First-principles data

Cr2Pd2AgAu3 (Fmmm) by HSE06 → calculated band-gap energy 0.0 eV
Y3GaO6 (Cmc21), +1% biaxial strain in the (001) plane by r2SCAN → calculated band-gap energy 4.2 eV [observed: unstrained Y3GaO6 (Cmc21): band gap 5.49 eV (powder, UV-visible absorption)]
MnBeSe2 (I-42d) by PBEsol (remark: not the ground state) → calculated band-gap energy 0.2 eV
LiCaAs (P-6m2) by HSE06 → calculated band-gap energy 0.8 eV
ordered Ba0.5Sr0.5SeO4 (P-3m1), same cell size and shape as BaSrS2O8 by HSE06 → calculated band-gap energy 6.2 eV
Mg2SOCl2 (C2) by HSE06+D3 → calculated band-gap energy 3.0 eV
Mg2Pb3Se5 (R-3m), biaxial ε_∥ = +2%, (11-20) plane by optB88-vdW → calculated band-gap energy 0.3 eV
Ca3SeO6 (R-3) by r²SCAN+rVV10 → calculated band-gap energy 3.7 eV
corundum-type In2O3 (R-3c), -4.5% uniaxial strain along [1-100] by LDA → calculated band-gap energy 1.1 eV [observed: unstrained In2O3 (corundum (α), R-3c): optical gap 3.7 eV]
Ca8Sn3GeP8 (P1) by r²SCANh → calculated band-gap energy 1.1 eV
ordered HgS0.25Se0.25Te0.5 (C2) by WC → calculated band-gap energy 0.0 eV
ZnGeSb (P-3m1) by HSE06 → calculated band-gap energy 0.0 eV